HfSi₂ (hafnium disilicide) (Fm-3m, no. 225) | rev-vdW-DF2 | theoretical energy gap 0.00 eV [experiment: HfSi2 (Cmcm): band gap = 0 eV (metallic, no gap)]
Li₂TaTe₂ (P-4m2, no. 115) | WC | theoretical energy gap 0.00 eV
ordered Ga₁.₅Al₀.₅O₃ (R3, no. 146), biaxially strained by -0.8% in the (0001) plane | HSE06@PBE | theoretical energy gap 5.33 eV [experiment: Ga1.5Al0.5O3 (alloy, monoclinic beta, C2/m): band gap = 5.15 eV (film, XPS energy loss onset)]
TiOHCl (Pmm2) | LDA | theoretical energy gap 0.00 eV
NiPb₃P₄ (I-42m, no. 121), biaxially strained by -1% in the (100) plane | LDA | theoretical energy gap 0.00 eV
Mn2NiPdSb2 (R3m) | RPBE | theoretical energy gap 0.00 eV
Co₂PtPd₅ (P4/mmm, no. 123) | LDA (VWN) | theoretical energy gap 0.00 eV
ordered Si₀.₅Ge₀.₅ (Amm2, no. 38), biaxially strained by +1.2% in the (100) plane | PBE | theoretical energy gap 0.15 eV [experiment: Si0.5Ge0.5 (alloy, amorphous): optical gap = 1.43 eV (film, hydrogenated a-Si,Ge:H, about 50 at.% Ge, magnetron sputtered, Tauc plot)]